Simulation summary

| formula | symmetry | system | experiment | method | volume [Å³/atom] |
|---|---|---|---|---|---|
| trigonal Au2LaSrSb2 | P-3m1, #164 | - | - | DFT-LDA | 26.1 |
| rhombohedral ordered Mg0.2Hg0.6Zn0.2Te | R3m, #160 | +1.2% [11-20] uniaxial strain | - | MACE-MPA-0 (machine-learned potential) | 35.3 |
| tetragonal ordered Ti3Mo0.5W0.5Co2 | I4/mmm, #139 | - | - | PET-OMat-S (machine-learned potential) | 14.1 |
| CrTiSi3C5 | P3m1 | - | - | GGA-PBEsol | 11.0 |
| cubic silicon | Ia-3, #206 | -2.4% equibiaxial strain in (001) | unstrained Si (Ia-3): volume 18.26 Å³/atom (diffraction) | WC | 17.5 |
| monoclinic TaNa3Se3S | Cm, #8 | - | - | HISS | 31.2 |
| orthorhombic ordered Sn0.5Si0.5O2 | Cmmm, #65 | -1.5% equibiaxial strain in (001) | - | rigid-ion Morse (force field) | 9.9 |
| orthorhombic Mo2CrSi | Ama2, #40 | - | - | MACE-MPA-0 (machine-learned potential) | 14.0 |